Calculated properties

Within r²SCAN+rVV10, C₇H₅FO₂ (P2₁) is found to have a me* of 3.06 m₀.
Al₃B₄N₄P₃ (Imm2) was studied in r²SCAN+rVV10, where its atomic volume equals 11 A^3/atom.
Ti₃MoCo₃Al (P6̄m2) was studied in DFT-r2SCAN, where its atomic volume equals 14 A^3/atom.
NbTiN (P4/nmm) was studied in BEEF-vdW, where its lowest optical phonon frequency at Γ (imaginary shown as negative) equals 125.6 cm⁻¹.
Within DFT-HSE06, V4GaC2As (P-6m2) is found to have an atomic volume of 12 A^3/atom.
Within DFT-HSE06, Ti2WRuN4 (P-6m2) is found to have a ΔHf of -0.6 eV/atom.
Within DFT-HSE06, RuCu₃Al₄ (P4/mmm) is found to have an incompressibility of 143 GPa.
Sr₂Ni₂Al (Immm) was studied in DFT-r2SCAN, where its DOS near EF (about ±0.2 eV) equals 0.466 states/eV per atom.
MoFe3B4 (Cm) was studied in MACE-MPA-0 (machine-learned potential), where its ΔHf equals -0.3 eV/atom.
Within DFT-r2SCAN, TiGe₃ (Cmcm) is found to have a θD from the mean sound velocity of 409.6 K.
Within rVV10, CdI₂ (R3̄m) is found to have an atomic volume of 37 A^3/atom. Experiment gives CdI2 (P3m1) a volume of 35.47 Å³/atom (diffraction).
Within DFT-r2SCAN, CoPtTi₂Si₄ (Pm) is found to have a volumetric mass density of 6.771 g/cc, a mean nearest-neighbour (NN) spacing of 2.418 Å, a unit-cell parameter a of 5.871 Å, a lattice constant b of 2.917 Å, a cell parameter along the c axis of 6.617 Å and a ∠(a, c) of the conventional cell of 90.34 °.